r2SCAN+rVV10 gives tetragonal RbAlF4 (P4/mbm, #127) a shear modulus μ of 39 GPa and a tensile modulus of 96 GPa.

r²SCAN predicts that tetragonal Zr5In12Sn3 (I4/m, #87) has a shear modulus μ of 52 GPa and a tensile modulus of 129 GPa.

PBEsol predicts that triclinic NaSr6O6F (P1, #1) has a shear modulus μ of 49 GPa and a tensile modulus of 121 GPa.

r²SCAN gives tetragonal Mg4Zn3O7 (I4/mmm, #139) a shear modulus μ of 107 GPa and a tensile modulus of 267 GPa.

r²SCAN predicts that orthorhombic Hf6MnOs5 (Immm, #71) has a shear modulus μ of 121 GPa and a tensile modulus of 307 GPa.

In the lab, HgTe (F-43m) shows a shear modulus of 14.7 GPa and a Young's modulus of 39.4 GPa (290 K, Hill average from single-crystal stiffnesses). LDA predicts that zinc-blende HgTe has a shear modulus μ of 15 GPa and a tensile modulus of 41 GPa.

r2SCAN+rVV10 predicts that tetragonal NaAc5Se8 (I-4, #82) has a shear modulus μ of 31 GPa and a tensile modulus of 78 GPa.

r²SCAN predicts that monoclinic MoO2 has a shear modulus μ of 133 GPa and a tensile modulus of 344 GPa.

r²SCAN predicts that monoclinic Li3Ag5Cd8In8S24 (P2, #3) has a shear modulus μ of 16 GPa and a tensile modulus of 43 GPa.

r²SCAN predicts that monoclinic KCu3S2 (C2/m, #12) has a shear modulus μ of 22 GPa and a tensile modulus of 56 GPa.

r2SCAN+D4 predicts that triclinic GaSe2 (P-1, #2) has a shear modulus μ of 13 GPa and a tensile modulus of 33 GPa.

PBEsol predicts that LaOsAl2 (Cmcm) has a shear modulus μ of 30 GPa and a tensile modulus of 80 GPa.

r²SCAN gives trigonal Y2Co3Si6 (P-3m1, #164) a shear modulus μ of 83 GPa and a tensile modulus of 209 GPa.

r2SCAN+rVV10 gives LiInHfZrS6 (C2) a shear modulus μ of 25 GPa and a tensile modulus of 61 GPa.

In experiments on Gd2O3 (C2/m), the shear modulus is 58.8 GPa (polycrystal, room-temperature moduli extrapolated linearly to zero porosity). In experiments on Gd2O3 (phase not stated), the Young's modulus is 124 GPa (ceramic, containing about 2% Tb, sintered at 1500 C). r²SCAN predicts that Gd2O3 (R-3m) has a shear modulus μ of 29 GPa and a tensile modulus of 81 GPa.

PBEsol gives trigonal Hf5BN3 (P3m1, #156) a shear modulus μ of 132 GPa and a tensile modulus of 330 GPa.